Simulation summary

formula & space group & system & functional & remark & ionisation energy [eV] & measured \\
\hline
Ga2AlN3 & P3m1 & (11-20) surface, 4.8 Å film & PBE & - & 5.39 & - \\
ordered Sn$_{0.5}$Si$_{0.5}$O$_2$ (010) surface & Cmmm, no. 65 & 13.0 Å thick & HSE06@PBE & - & 8.62 & - \\
CuPt-type In$_{0.5}$Ga$_{0.5}$P (11$\bar{2}$0) surface & - & 8.0 Å thick & PBEsol+D3(BJ) & - & 5.34 & - \\
cesium calcium bromide (CsCaBr$_3$) & P6$_3$/mmc, no. 194 & (10$\bar{1}$0) facet, 20.0 Å thick & PBEsol & - & 6.10 & - \\
3R-WS2 & R3m & sheet, 2 layers & r2SCAN+rVV10 & doubtful & 5.41 & WS2 (R3m): ionisation energy 5.74 eV (film, 1 layer) \\
In2TeSe & Cm & sheet, 2 layers & r2SCAN+D3(BJ) & - & 5.55 & - \\
yttrium oxide (Y$_2$O$_3$) & R$\bar{3}$c, no. 167 & (0001) facet, 7.6 Å thick & optB86b-vdW & - & 4.16 & - \\
lithium copper aluminum arsenide (Li$_2$CuAlAs$_2$) & R3m, no. 160 & (11$\bar{2}$0) facet, 8.3 Å thick & PBEsol & - & 3.91 & - \\